DFT results

Q: What does r2SCAN give for the Al1 C1 Cr1 Ta1(11-20) surface [P-6m2, No. 187] (6.0 Å thin film)?
A: The workfunction is 3.92 eV.

Q: What does PET-OMat-S (machine-learned potential) give for Br3 Cl2 Cs2 Ge1 I1 [Cm, No. 8]?
A: The polycrystalline shear modulus in the Voigt-Reuss-Hill approximation is 3.98 GPa, the VRH Young's modulus is 10.16 GPa, the maximum phonon frequency at Γ (simulation cell) is 269.4 cm-1, the enthalpy of mixing ΔH_mix from the I4mm end members Cs2GeCl5I and Cs2GeBr5I is 2.018 meV/atom, the Poisson's ratio νH in the Hill approximation is 0.277 and the longitudinal sound velocity vl (polycrystalline) is 1.858 km s⁻¹.

Q: What does PBEsol give for the Au2 Sb1 Sn1(11-20) surface [R3m, No. 160] (10.3 Å thin film)?
A: The workfunction is 4.41 eV.

Q: What does TM give for Ge-site Sb (SbGe) in Ca1 Ge1 Mg1 [P4/nmm, No. 129] (1 of 8 replaced) (remark: doubtful: the moment doesn't fit the electron count, so bands are partly filled on this k-mesh)?
A: The calculated gap between the highest occupied and lowest unoccupied levels is 0.000 eV.

Task: estimate the PBEsol result for Bi1 Ga1 O3 [R-3, No. 148] (remark: doubtful: it relaxed to a cell whose proportions differ from the given one's by over 8%).
Answer: calculated Eg 2.97 eV

Task: estimate the r2SCAN result for Pt-site Ni (NiPt) in Fe5 Mn1 Pd1 Pt1 [Amm2, No. 38] (1 of 4 replaced).
Answer: average DOS within approximately ±0.4 eV of the Fermi level 0.625 states/eV per atom, electron spin polarization in an energy window around EF -55.21 %, total magnetic moment per cell 77.05 μ_B and maximum spin magnetic moment on a single atom 3.798 μ_B

Task: estimate the r2SCAN result for S substituting for Se (next to 3 Li, 2 Mn and 1 Sc) in Li2ScMnSe4 [P2/m] (1 in 16).
Answer: average DOS within approximately ±0.4 eV of the Fermi level 0.207 states/eV per atom, electron spin polarization in an energy window around EF 95.50 %, total magnetic moment per cell 16 μ_B and maximum spin magnetic moment on a single atom 4.004 μ_B

Q: What does N12 give for O-site As (AsO) (site 4 of 5) in Bi2 O10 Se3 [C2/c, No. 15] (1 of 20 replaced) (remark: doubtful: it includes the strain energy of another functional's geometry)?
A: The substitutional energy is 3.76 eV.

Q: What does HSEsol give for Cr1 Cu2 Ga1 O4 [C2/m, No. 12]?
A: The calculated largest spacing between adjacent energy levels near the Fermi level is 2.954 eV, the calculated gap between the highest occupied and lowest unoccupied levels is 2.954 eV and the maximum spin magnetic moment on a single atom is 2.583 μ_B.
When CuGa0.5Cr0.5O2 (alloy, rhombohedral delafossite, R-3m) is measured, the band gap is 2.86 eV (film, 10 K, UV-Vis transmittance).

Q: What does HSE06 give for Ta-site Ti (TiTa) in Ni5 Ta1 [Cmmm, No. 65] (1 of 6 replaced) (remark: doubtful: it includes the strain energy of another functional's geometry)?
A: The substitutional energy is -0.35 eV.

Task: estimate the HSE06 result for the (100) surface of Li2ZnSiS4 [I-4] (5.5 Å film).
Answer: VBM depth below vacuum 6.47 eV

Task: estimate the HSE06 result for O substituting for N (site 2 of 2) in Nb4Cr4CN3 [Amm2] (1 in 6).
Answer: substitutional energy -1.54 eV

Q: What does r2SCAN give for N4 Ti6 V1 Zr1 [Amm2, No. 38]?
A: The average DOS within approximately ±0.4 eV of the Fermi level is 0.506 states/eV per atom.

Q: What does HSE12 give for the Cl1 Hg1 Tl1(100) surface [P4/nmm, No. 129] (6.5 Å thin film)?
A: The calculated direct band gap is 3.097 eV.

Task: estimate the PBEsol result for Al1 Ta3 [Cmcm, No. 63].
Answer: average DOS within approximately ±0.2 eV of the Fermi level 0.513 states/eV per atom

Q: What does HSE06 give for BaMg2Ge2 [I4/mmm]?
A: The average DOS within approximately ±0.4 eV of the Fermi level is 0.206 states/eV per atom.